Task: estimate the HSE06 result for the Li_i⁰ defect in Zr3Ni4Sb2As2 (space group Fmm2, No. 42) (33-atom cell).
Answer: calculated widest gap near the Fermi level 0.713 eV and calculated gap between filled and empty levels 0.000 eV

Task: estimate the DSH result for the Pd_Mo defect (site 2 of 2) in beta-MgMoO4 (1 in 4).
Answer: calculated widest gap near the Fermi level 4.331 eV and calculated gap between filled and empty levels 4.331 eV
Experiment gives undoped MgMoO4 (C2/m) a band gap of 4.97 eV (single crystal, optical absorption edge).

Q: What does r2SCAN+D3(BJ) give for the Bi_Zr defect in ZrGe2O6 (space group C2/c, No. 15) (1 in 4)?
A: The calculated widest gap near the Fermi level is 3.243 eV and the calculated gap between filled and empty levels is 0.461 eV.

Task: estimate the HSE06 result for the Te_As defect (site 2 of 5) in In2Ga2BAs5 (space group Cm, No. 8) (1 in 15).
Answer: calculated widest gap near the Fermi level 0.626 eV and calculated gap between filled and empty levels 0.000 eV

Task: estimate the GFN1-xTB (tight binding) result for the Ni_Si defect (site 1 of 2) in 4H-SiC (space group P6_3mc, No. 186) (25% Ni).
Answer: calculated widest gap near the Fermi level 0.929 eV and calculated gap between filled and empty levels 0.000 eV
Experiment gives undoped SiC (4H, P63mc) a band gap of 3.23 eV (indirect).

Q: What does QSGW give for the Pb_Se defect (site 2 of 2) in SeO2 (space group Pmc2_1, No. 26) (25% Pb)?
A: The calculated widest gap near the Fermi level is 2.994 eV and the calculated gap between filled and empty levels is 2.994 eV.

Q: What does PBEsol give for the Nd_La defect in LaCuO3 (space group Ama2, No. 40) (1 in 6)?
A: The calculated widest gap near the Fermi level is 0.690 eV and the calculated gap between filled and empty levels is 0.162 eV.

Task: estimate the DD-RSH-CAM result for the Ga_C defect in Sc2C3N6 (space group R-3c, No. 167) (1 in 12).
Answer: calculated widest gap near the Fermi level 3.475 eV, calculated gap between filled and empty levels 1.520 eV, net spin moment of the cell 1 μB and largest spin moment on one atom 0.388 μB

Task: estimate the PBE0 result for Sc5Cu5O13 (space group P1, No. 1) (remark: doubtful).
Answer: calculated widest gap near the Fermi level 1.224 eV, calculated gap between filled and empty levels 1.224 eV and largest spin moment on one atom 0.690 μB

Task: estimate the HSE06 result for YBiO3 (space group R3c, No. 161).
Answer: calculated widest gap near the Fermi level 4.438 eV and calculated gap between filled and empty levels 4.438 eV
When YBiO3 (defective fluorite-type cubic, Fm-3m) is measured, the smallest direct gap is 3.6 eV (film, spectroscopic ellipsometry and optical transmission).

Task: estimate the HISS+SOC result for a neutral Se vacancy (site 3 of 4) in HfSn4S6Se4 (space group P3m1) (45-atom cell).
Answer: calculated widest gap near the Fermi level 1.166 eV and calculated gap between filled and empty levels 1.166 eV

Q: What does r2SCAN give for the Br_S defect (site 3 of 3) in a sheet of In2S3 (1 in 12)?
A: The calculated widest gap near the Fermi level is 2.002 eV and the calculated gap between filled and empty levels is 0.000 eV.

Q: What does r2SCAN+rVV10 give for H substituting for O in MgLa2GeO6 (space group R-3) (1 in 18)?
A: The calculated widest gap near the Fermi level is 3.571 eV and the calculated gap between filled and empty levels is 0.000 eV.

Q: What does HSE06 give for Hg substituting for Al (site 4 of 4) in InAl2PAs2 (space group P3m1) (1 in 16)?
A: The calculated widest gap near the Fermi level is 1.588 eV and the calculated gap between filled and empty levels is 0.000 eV.

Task: estimate the AM05 result for KIn5S8 (space group C2/m, No. 12).
Answer: calculated widest gap near the Fermi level 1.432 eV and calculated gap between filled and empty levels 1.432 eV

Q: What does HSE06 give for In substituting for Y in Y3ScO6 (space group R-3) (1 in 12)?
A: The calculated widest gap near the Fermi level is 5.555 eV and the calculated gap between filled and empty levels is 5.555 eV.

Q: What does PBEsol give for RbTlS5 (space group Cm, No. 8)?
A: The calculated widest gap near the Fermi level is 1.209 eV and the calculated gap between filled and empty levels is 1.209 eV.

Q: What does r2SCAN+rVV10 give for Se substituting for S (site 1 of 3) in La3CrAlS7 (space group P63) (1 in 14)?
A: The calculated widest gap near the Fermi level is 0.683 eV.

Q: What does HSE06 give for the Rb_Cs defect (3-fold site) in Cs4In2S5 (space group P-1, No. 2) (1 in 16)?
A: The calculated widest gap near the Fermi level is 3.305 eV and the calculated gap between filled and empty levels is 3.305 eV.

Task: estimate the HSE06 result for the Vac_O⁰ defect (site 1 of 6) in MgZnSn3O8 (space group Cm, No. 8) (26-atom cell).
Answer: calculated widest gap near the Fermi level 2.467 eV and calculated gap between filled and empty levels 2.467 eV

Task: estimate the optB86b-vdW result for the Sb_Ge defect (site 4 of 4) in ordered GeS0.25Se0.75 (space group P2_1, No. 4) (1 in 16).
Answer: calculated widest gap near the Fermi level 0.698 eV and calculated gap between filled and empty levels 0.000 eV
Measurements on GeS0.25Se0.75 (alloy, Pnma) find a band gap of 1.27 eV (nanostructure, diffuse reflectance).

Q: What does LDA give for ordered WS0.5Se1.5 (space group P3m1, No. 156)?
A: The calculated widest gap near the Fermi level is 0.730 eV and the calculated gap between filled and empty levels is 0.730 eV.

Task: estimate the HSE06 result for the Ge_Al defect in AgAlS2 (space group P3m1, No. 156) (5.56% Ge).
Answer: calculated widest gap near the Fermi level 1.345 eV and calculated gap between filled and empty levels 0.000 eV
As measured, undoped AgAlS2 (chalcopyrite, I-42d) has a band gap of 3.13 eV.

Task: estimate the r2SCAN result for In2B3N5 (space group Cm).
Answer: calculated widest gap near the Fermi level 0.557 eV and calculated gap between filled and empty levels 0.557 eV

Q: What does HSE06 give for SiO2 (space group I-42d, No. 122)?
A: The calculated widest gap near the Fermi level is 7.739 eV and the calculated gap between filled and empty levels is 7.739 eV.
In experiments on SiO2 (quartz, P3121), the band gap is 9.0 eV (approximate).

Q: What does M08-SO give for Sr substituting for Mg in Mg3N2 (space group Ia-3) (1 in 24)?
A: The calculated widest gap near the Fermi level is 5.013 eV and the calculated gap between filled and empty levels is 5.013 eV.
Experiment gives undoped Mg3N2 (Ia-3) a band gap of 2.8 eV.

Q: What does HSE12s give for Pu2O2S (space group P-3m1, No. 164)?
A: The calculated widest gap near the Fermi level is 0.817 eV, the calculated gap between filled and empty levels is 0.817 eV and the largest spin moment on one atom is 4.340 μB.

Task: estimate the LDA result for CsHgAlF6 (space group P312, No. 149).
Answer: calculated widest gap near the Fermi level 3.232 eV and calculated gap between filled and empty levels 3.232 eV

Task: estimate the HISS result for LaTiNO2 (space group P1, No. 1).
Answer: calculated widest gap near the Fermi level 3.019 eV and calculated gap between filled and empty levels 3.019 eV

Task: estimate the HSE06 result for the Hg_Zn defect (site 1 of 2) in Sr2Zn2As3 (space group C2/m, No. 12) (1 in 12).
Answer: calculated widest gap near the Fermi level 0.645 eV and calculated gap between filled and empty levels 0.645 eV

Q: What does HSE06+D3(BJ) give for ZrSn4S4Se6 (space group P3m1, No. 156)?
A: The calculated widest gap near the Fermi level is 1.163 eV and the calculated gap between filled and empty levels is 1.163 eV.

Task: estimate the PBEsol+D3(BJ) result for KSrBr3 (space group Cmcm, No. 63).
Answer: calculated widest gap near the Fermi level 4.171 eV and calculated gap between filled and empty levels 4.171 eV